Calculated properties

- Cu2InScO4 (space group P-3m1): LDA V/N 12.7 Å^3/atom
- RbKCa2F6 (space group Fm-3m), +3% uniaxial strain along [001]: PET-OMat-S (machine-learned potential) V/N 18.6 Å^3/atom
- KSbO3 (space group R-3): PBEsol V/N 15.3 Å^3/atom [experimental value: volume = 15.11 Å³/atom (diffraction)]
- cadmium monoxide (space group Fm-3m): PBEsol V/N 13.0 Å^3/atom [experimental value: volume = 12.94 Å³/atom (diffraction)]
- SnHfSi2O8 (space group P2/m), Pm order with 67% unlike pairs: r²SCAN V/N 10.0 Å^3/atom
- TiPt6Si6 (space group P6/mmm), at 10 GPa: CHGNet 0.3.0 (machine-learned potential) V/N 14.8 Å^3/atom
- Cu3Sn (space group P-6m2): PET-OMAD-S (machine-learned potential) V/N 15.0 Å^3/atom [experimental value: Cu3Sn (Cmcm): volume = 14.29 Å³/atom (293 K, diffraction)]
- Hg4SSeTe2 (space group P3m1), +0.8% uniaxial strain along [0001]: PET-OMAD-S (machine-learned potential) V/N 30.8 Å^3/atom
- ordered Zr0.5Ti0.5O2 (space group I-4m2), +2% biaxial strain in the (001) plane: rigid-ion Morse (force field) V/N 13.2 Å^3/atom
- ordered Co2Si0.75Ge0.25 (space group Pm), no spin: PBE V/N 10.8 Å^3/atom
- hexagonal-diamond germanium: r²SCAN V/N 22.9 Å^3/atom [experimental value: Ge (Fd-3m): volume = 22.63 Å³/atom (diffraction)]
- titanium(IV) carbide (space group P6_3mc): PBE V/N 11.2 Å^3/atom [experimental value: TiC (Fm-3m): volume = 10.13 Å³/atom (diffraction)]
- CdHgSSe (space group P3m1), -0.8% uniaxial strain along [0001]: MACE-MPA-0 (machine-learned potential) V/N 28.6 Å^3/atom
- Hg2Zn3O5 (space group R3m): SevenNet-l3i5 (machine-learned potential) V/N 14.5 Å^3/atom
- ordered CdS0.75Se0.25 (space group Amm2), +3% uniaxial strain along [010]: Stillinger-Weber (force field) V/N 25.9 Å^3/atom
- Y2Sc2InN5 (space group P1), P1 order with 63% unlike pairs: MACE-MPA-0 (machine-learned potential) V/N 13.1 Å^3/atom
- ordered RuGe0.25Si0.75 (space group R3): revPBE V/N 13.9 Å^3/atom
- Pd4FePt3 (space group I4/mmm): PBEsol V/N 14.5 Å^3/atom
- MgZnO2 (space group R-3m), +1.6% biaxial strain in the (0001) plane: PBEsol V/N 9.8 Å^3/atom
- Mg3Cd4HgSe8 (space group Pm), -1% biaxial strain in the (010) plane: SevenNet-0 (machine-learned potential) V/N 28.7 Å^3/atom
- magnesium silicon diphosphide (space group Pna2_1): LDA V/N 20.5 Å^3/atom [experimental value: MgSiP2 (I-42d): volume = 20.65 Å³/atom (diffraction)]
- CrGa4 (space group Im-3m): MS2 V/N 17.0 Å^3/atom
- L12 MnPt3 (space group Pm-3m): MACE-MPA-0 (machine-learned potential) V/N 15.2 Å^3/atom [experimental value: volume = 14.83 Å³/atom (diffraction)]
- ScSi2TaO8 (space group I-4m2): MACE-MPA-0 (machine-learned potential) V/N 10.8 Å^3/atom
- Al3P3N8 (space group P-6): LDA V/N 10.6 Å^3/atom
- boron subphosphide (space group R-3m): PET-OMAD-S (machine-learned potential) V/N 8.7 Å^3/atom
- Ni6SiTe2 (space group I4mm): PET-OMat-S (machine-learned potential) V/N 14.4 Å^3/atom
- B20 cobalt monosilicide (space group P2_13): WC V/N 10.7 Å^3/atom
- FeNi7 (space group Cmmm): PET-OMat-S (machine-learned potential) V/N 10.9 Å^3/atom
- NaScN2I2 (space group P4/mbm): PET-OMat-S (machine-learned potential) V/N 29.9 Å^3/atom
- titanium(IV) oxide (anatase): PBE V/N 11.7 Å^3/atom [experimental value: volume = 11.35 Å³/atom (298 K, diffraction)]
- Cd2CrO4 (space group I4/mmm), at 10 GPa: PBE V/N 11.3 Å^3/atom